KNi2Sb2P2 (#71), +4.5% shear deformation between [010] and [001] by LAK → calculated band gap 0.00 eV
Cs2UO2Cl4 (#12), ε_biax = +2.25% in the (001) plane by PBEsol → calculated band gap 2.34 eV
ferroelectric perovskite CdTiO3 (#33), ε_biax = -2.25% in the (010) plane by HSE06 → calculated band gap 3.76 eV; vs lab value: unstrained CdTiO3 (Pnma): band gap 2.8 eV (powder, diffuse reflectance)
SnV2S6 (#12), FM by HSE06+D3(BJ) → calculated band gap 0.00 eV
PtSn4 (Ccce) by MS-B86bl → calculated band gap 0.00 eV; vs lab value: band gap 0 eV (orthorhombic PtSn4 type, metallic, no gap)
HfZr2Pt4Bi4 (#42) by CAM-B3LYP → calculated band gap 2.70 eV
CaPb3 (Pm-3m) by HSE06 → calculated band gap 0.00 eV; vs lab value: band gap 0 eV (L1_2, a metal, no gap)
V2CO (#194), +1.2% shear deformation between [0001] and [1-100] by WC → calculated band gap 0.00 eV
RbBaHgBi (#216) by TPSS → calculated band gap 0.74 eV
AuPd4 (#139) by vdW-DF-C09 → calculated band gap 0.00 eV
Ag2ZnSnS4 (#3) by PBEsol → calculated band gap 0.00 eV
ZrTaNbMoS8 (Pmm2) by rVV10 → calculated band gap 0.00 eV
Mg2AgAlTe4 (#121), ε_biax = -1% in the (100) plane by evGW@r²SCAN → calculated band gap 3.31 eV
KAg2PCl6 (#146), ε_biax = +2% in the (0001) plane by vdW-DF2 → calculated band gap 2.32 eV
MgC4O4 (#141) by HSE06 → calculated band gap 5.24 eV
C22H14N2 (#14), pressurized to 1.5 GPa by HISS → calculated band gap 2.89 eV
La2FeGaC (#123) by optB86b-vdW → calculated band gap 0.00 eV
WRu (#51) by vdW-DF3-opt1 → calculated band gap 0.00 eV; vs lab value: WRu (phase not stated): band gap 0 eV (a metal, no gap)
Sb2GaP3 (#71) by HSE06 → calculated band gap 0.00 eV
NiAs-type ScTe (P63/mmc), -2.4% uniaxial strain along [11-20], other dimensions held by LDA → calculated band gap 0.00 eV
AlB4NP4 (#160), pressurized to 5 GPa by HSE06 → calculated band gap 0.00 eV
Zn2SiO4 (I-42d), at 7.5 GPa by r²SCANh → calculated band gap 4.56 eV; vs lab value: Zn2SiO4 (willemite, R-3) at ambient pressure: band gap 5.4 eV
Hg2CuTi-type Mn2CoGe, -2.25% biaxial (001) strain at constant perpendicular cell length by LDA → calculated band gap 0.00 eV
In4AlP2Sb3 (#5), +5.4% shear deformation between [001] and [010] by LDA (remark: doubtful: the gap is so narrow that the bands may be crossed or inverted) → calculated band gap 0.08 eV